DFT results

hybrid DFT (HSE06) gives ScNbO4 (Cmc21) (+0.8% biaxial strain in the (001) plane) (remark: without LO-TO splitting) a maximum zone-center phonon frequency (no LO-TO splitting) of 977 cm-1. HSE06+D3(BJ) gives Br2 Er1 H1 (P6₃/mmc) an electronic density of states near the Fermi level (within about 0.2 eV) of 0.966 states/eV per atom, a near-E_F spin polarization of -99.54 % and a maximum local spin moment of 2.929 μB. HSE03 predicts that Co1 Zr2 (I4/mcm) has a computed band-gap energy of 0.00 eV. In the lab, Co1 Zr2 (I4/mcm) shows a band gap of 0 eV (a metal, no gap). DFT (r2SCAN) gives O2 Si1 (P2₁/c) ((100) plane strained biaxially by -1.5%) a maximum first-shell bond length around oxygen of 1.615 angstrom and a strain component in the direction normal to (100) of 0.306 %. hybrid DFT (HSE06) predicts that NaMg2InSe3S (Cm) has a maximum zone-centre phonon frequency ω_max of the modelled cell of 315.0 cm-1 and a mixing energy relative to NaMg₂InSe₄ and NaMg₂InS₄ in the I4̄2m structure of 2.084 meV/atom. OFR2 gives TiAg2 (P4/nmm) a ΔE_f of -0.03 eV/atom. DFT (r2SCAN) predicts that Sb2 Si2 Ta1 V1 (P4mm) has an electronic density of states near the Fermi level (within about 0.2 eV) of 0.203 states/eV per atom. DFT (LDA) gives S2 Se2 Sn1 V1 (P3̄m1) (remark: doubtful: it includes the strain energy of another functional's geometry) a ΔE_f of -0.55 eV/atom. PET-MAD-S 1.6+D3(BJ) (machine-learned potential) gives Hf3 S8 Zr1 (Pm) an average volume per atom of 22.6 Å3/atom. DFT-PBEsol gives MgRhZn (Pm) a compression modulus of 114 GPa. DFT (r2SCAN) predicts that In1 Ti5 (P6̄2m) ((0001) plane strained biaxially by -1%) has a length of lattice vector a of 5.048 angstrom, a lattice constant c of 4.787 angstrom, a density ρ of 5.566 g/cm^3, a mean nearest-neighbour (NN) spacing of 2.893 angstrom, a minimum first-shell coordination distance d_min of Ti of 2.873 angstrom and a maximum first-shell bond length around titanium of 2.936 angstrom. DFT (LDA) predicts that B2 RuAl (Pm3̄m) has an electronic density of states near the Fermi level (within about 0.2 eV) of 0.756 states/eV per atom, an average band velocity magnitude at E_F of 5.807 10⁵ m/s, a Voigt–Reuss–Hill shear modulus of 119.8 GPa, an E_Hill of 306.8 GPa, a second-order elastic constant C11 of 357.3 GPa and a second-order elastic constant C12 of 170.7 GPa. Experimentally, it has a shear modulus of 106 GPa (polycrystal, experimental column of Table 8) and a Young's modulus of 271 GPa (polycrystal, experimental column of Table 8). DFT-PBEsol predicts that Nb2WVC4 (P3m1) has a ΔE_f of -0.18 eV/atom. PET-MAD-S 1.6 (machine-learned potential) gives K1 Na2 Sb1 (R3m) a second-order elastic constant C44 of 4.18 GPa, a Poisson's ratio from the Hill-averaged bulk and shear moduli of 0.208, a longitudinal sound velocity v_l (polycrystalline) of 3.249 km/s, an aggregate shear-wave velocity V_S of 1.973 km/s and a Θ_D (elastic) of 193.5 K. DFT-PBEsol gives As6 Mg4 P1 V1 (Cm) a lowest optical phonon frequency at Γ (imaginary shown as negative) of 26.02 cm-1. r2SCAN+rVV10 predicts that Al5 As1 P1 Sb3 (R3m) has a hole effective mass (harmonic mean over directions) of 0.249 m_0.